Task: estimate the N12 result for NbCo₂Zn in Fm-3m (+2.4% biaxial strain in the (001) plane).
Answer: total magnetic moment per atom 0.17 μ_B/atom

Q: What does r2SCAN give for Ni2In-type MnCoGe?
A: The total magnetic moment per atom is 1.45 μ_B/atom.
In experiments on it, the saturation moment per atom is 0.9267 μB (hexagonal Ni2In-type, literature measurement).

Q: What does HISS give for CsFeF₆ in R-3m?
A: The total magnetic moment per atom is 0.38 μ_B/atom.

Q: What does LDA+SOC give for Mo₃Co in Pm-3n (remark: doubtful)?
A: The total magnetic moment per atom is 0.26 μ_B/atom.

Task: estimate the LDA result for PbRuTeO6 in P312 (-2% biaxial strain in the (0001) plane).
Answer: total magnetic moment per atom 0.22 μ_B/atom

Task: estimate the r2SCAN+rVV10 result for LiMnCl₆ in C2/m.
Answer: total magnetic moment per atom 0.25 μ_B/atom

Task: estimate the r2SCAN+rVV10 result for TaMoS₃Te in P3m1 (remark: doubtful: a missing or small moment may come from starting with too little spin, or none).
Answer: total magnetic moment per atom 0.00 μ_B/atom

Q: What does r2SCAN+D4 give for Cu₂SiO₄ in I-42d (+1.6% biaxial strain in the (001) plane, other dimensions held)?
A: The total magnetic moment per atom is 0.29 μ_B/atom.

Task: estimate the HSE06 result for TmBi₂O₄Br in P4/mmm (+0.75% biaxial strain in the (001) plane).
Answer: total magnetic moment per atom 0.25 μ_B/atom

Q: What does PBEsol give for MnRuP₄ in P2/m (on the lattice of MnRuAs4)?
A: The total magnetic moment per atom is 0.17 μ_B/atom.

Q: What does OFR2 give for GdNiAs in P6₃/mmc (on the lattice of LaNiAs)?
A: The total magnetic moment per atom is 2.38 μ_B/atom.

Q: What does LDA give for Rb₂NiBr₅ in I4mm (on the lattice of Cs2NiBr5)?
A: The total magnetic moment per atom is 0.12 μ_B/atom.

Task: estimate the PBEsol+SOC result for VSe2 in R3m.
Answer: total magnetic moment per atom 0.29 μ_B/atom

Task: estimate the PBEsol+SOC result for AgNi₂VS₄ in P-42m.
Answer: total magnetic moment per atom 0.20 μ_B/atom

Task: estimate the HSE06 result for TlCoCl3 in P63/mmc (-1.6% biaxial strain in the (10-10) plane).
Answer: total magnetic moment per atom 0.60 μ_B/atom

Task: estimate the PBEsol+SOC result for Ni₉Ga₂Ge in P-3m1.
Answer: total magnetic moment per atom 0.14 μ_B/atom